Simulation summary

- orthorhombic Mo2Si8TaW [Pmmm]: r2SCAN+SOC density of electronic states g(E) within roughly 0.4 eV on either side of the Fermi level 0.201 states/eV per atom
- Al2B [P-3m1]: r²SCAN 300 K lattice-scattering resistivity in the basal plane 4.183 μΩ·cm, 300 K lattice-scattering resistivity along c 6.450 μΩ·cm, electron-phonon coupling parameter 0.470, electron mean free path at 300 K 16.84 nm
- La2Fe2O3S2 [I4/mmm]: GGA-PBEsol formation energy per atom -2.05 eV atom⁻¹
- L12 HfPt3, biaxial ε_∥ = -2.25%, (001) plane: HSE V/N 15.6 Å³ per atom; vs experimental value: unstrained HfPt3 (P63/mmc): volume = 15.83 Å³/atom (diffraction)
- CaSiPAs [I212121]: mBEEF computed electronic band gap 1.75 eV
- rhombohedral CdP4STl4 [R3m]: GGA-PBEsol bulk modulus B_0 55 GPa
- triclinic Al3GaO12Sc4 [P-1]: HSE computed minimum direct band gap 6.747 eV
- LiAgCdSiSe3Te [P1]: GGA-PBEsol bulk modulus B_0 42 GPa
- tetragonal N2OTi2 [I4/mmm]: WC (remark: doubtful) directional harmonic mean hole mass ⟨1/m_h*⟩⁻¹ 0.501 m0
- hexagonal AlNb2 [P63/mmc]: HSE V/N 17.0 Å³ per atom
- 1T-MnSe2, biaxial ε_∥ = +0.75%, (0001) plane: optB86b-vdW net magnetic moment μ 0.92 μ_B/atom; vs experimental value: MnSe2 (P-3m1): saturation moment per atom = 1.3 μB (monolayer, film, approximate, MBE-grown on GaSe-seeded GaAs)
- cubic InIrZnZr [F-43m]: r²SCAN density of electronic states g(E) within roughly 0.2 eV on either side of the Fermi level 0.183 states/eV per atom, average Fermi velocity 2.718 10⁵ m/s
- orthorhombic TeTi [Pnma]: LDA (remark: doubtful: it includes the strain energy of another functional's geometry) formation energy per atom -0.76 eV atom⁻¹
- hexagonal Cu2Eu2GeSi [P-6m2]: HSE (remark: doubtful: it relaxed to a cell whose proportions differ from the given one's by over 8%) aggregate shear-wave velocity V_S 2.107 km s⁻¹, Θ_D (elastic) 247.7 K
- cubic B3InN4 [P-43m], at p = 6 GPa: HSE computed electronic band gap 4.68 eV
- tetragonal Nb4W [I4/m]: vdW-DF3-opt2 V/N 17.3 Å³ per atom
- rhombohedral SSeSn4Te2 [R-3m], at p = 3 GPa: r²SCAN volume change -5.324 %
- triclinic As2CuMg2O8 [P-1]: GGA-PBEsol V/N 12.0 Å³ per atom
- LaScAl2 [Fm-3m], on the lattice of LaScZn2: HISS density of electronic states g(E) within roughly 0.2 eV on either side of the Fermi level 0.301 states/eV per atom, average Fermi velocity 5.862 10⁵ m/s
- B1 BaO, biaxial ε_∥ = -2.4%, (001) plane: EV93 computed minimum direct band gap 2.281 eV; vs experimental value: unstrained BaO (NaCl type, Fm-3m): smallest direct gap = 3.98 eV (single crystal, 2 K, direct gap at X point)
- CaYS2 [P63/mmc]: GGA-PBEsol lowest zone-centre optic mode frequency (negative when imaginary) 73.23 cm^-1, 300 K lattice-scattering resistivity in the basal plane 25.66 μΩ·cm, 300 K lattice-scattering resistivity along c 25.00 μΩ·cm, electron-phonon coupling parameter 0.320, electron mean free path at 300 K 7.691 nm
- tetragonal Hf2MgTi [P4/mmm]: r²SCAN formation energy per atom 0.05 eV atom⁻¹
- cubic AlHfIrSr [F-43m]: GGA-PBEsol Im(ñ) at 193 nm 2.295, refractive index difference n_e − n_o 0.000
- tetragonal AlGa2InP4 [P-4m2], biaxial ε_∥ = +0.5%, (001) plane: r²SCAN energy difference ΔE with respect to the unstrained lattice 0.427 meV/atom, mean in-plane normal stress in the tension-positive convention 0.660 GPa